Experimentally, SiO2 (amorphous) has an electron affinity of 0.9 eV (300 K, approximate). Calculations on the α-cristobalite silicon(IV) oxide (001) surface (7.0 Å thin film) with LDA yield an EA of 4.77 eV.

In the lab, CoGa (Pm-3m) shows a volume of 11.92 Å³/atom (diffraction). With PET-OMat-S (machine-learned potential), we obtain for β-CoGa an average volume per atom of 12.0 Å³/atom.

With revPBE, we obtain for a neutral missing P atom (site 6 of 10) in AlAs₂Ga₁₀InP₁₀ (space group P1) (24-atom supercell) a computed HOMO-LUMO gap of 0.000 eV.

Calculations on a sheet of W2MoS4Se2 (space group Cm) (1 layer) with PBE+D3(BJ) yield a computed min. direct gap of 1.746 eV.

Calculations on the ordered Sb₂Te₂.₅Se₀.₅ (010) surface (space group Cm) (8.5 Å thin film) with PBE+D3(BJ) (remark: doubtful: it includes the strain energy of another functional's geometry) yield a surface energy per unit area of 0.54 J/m2.

With LDA, we obtain for BiSb3Se3Te3 (space group Cm) a computed HOMO-LUMO gap of 0.059 eV.

Calculations on a neutral In-on-Ga antisite in InGaS2 (space group R3m) (28-atom cell) with PBE+D3(BJ) yield an average outward displacement of the defect's nearest neighbors of 0.143 Å and a maximum atomic displacement in the host lattice of 0.158 Å.

Calculations on ordered In₀.₆Al₀.₄As₀.₄P₀.₆ (space group Cm) with SevenNet-0 (machine-learned potential) yield an enthalpy of formation of -0.36 eV per atom.

With GGA-PBEsol, we obtain for CdHg₃Te₆Zn₂ (space group P1) a lattice parameter along the a axis of 4.487 Å, a unit-cell edge length b of 7.360 Å and a unit-cell parameter c of 11.92 Å.

With PET-MAD-S 1.6 (machine-learned potential), we obtain for ordered W₀.₅Mo₀.₅O₃ (space group Pmma) an average volume per atom of 14.1 Å³/atom.

Calculations on a substitutional Co impurity at the Fe site in FeTi (space group Pm3̄m) (x_Co = 25%) with GGA-PBE yield a density of electronic states g(E) within roughly 0.4 eV on either side of the Fermi level of 0.603 states/eV per atom, a DOS spin polarization near EF of 26.47 %, a net spin magnetisation per cell of 0.826 Bohr magnetons and a maximum atom-resolved spin moment of 0.756 Bohr magnetons.

Calculations on an ultrathin sheet of Ge₄H with r²SCAN yield an ionization potential (IP) of 4.52 eV.

Calculations on the chalcopyrite CuSe₂Tl (110) surface (6.2 Å thin film) with WC yield an EA of 4.82 eV.

With GGA-PBEsol, we obtain for Au substituting for Pd (next to 2 Pd, 8 Si and 4 Ti) in TiMoPd2Si4 (space group P4/mmm) (1 in 8) a lattice parameter along the a axis of 4.125 Å, a unit-cell parameter c of 6.546 Å, an avg. dopant–NN distance (14 neighbors) of 2.862 Å and a ΔV/V (per-atom volumes) of 0.889 %.

Calculations on CeO₈Zr₃ (space group Pm3̄m) with GGA-PBEsol (remark: doubtful: the cell and its end members may not have kept one structure) yield a ΔE_mix vs. Fm3̄m CeO₂ and Fm3̄m ZrO₂ of 33.34 meV per atom.

With GGA-PBEsol, we obtain for neutral antisite Bi on the Ti sublattice (6-fold site) in BNT (NaBiTi₂O₆) (space group R3) (40-atom supercell) a net spin magnetisation per cell of 0.944 Bohr magnetons and a maximum atom-resolved spin moment of 0.125 Bohr magnetons.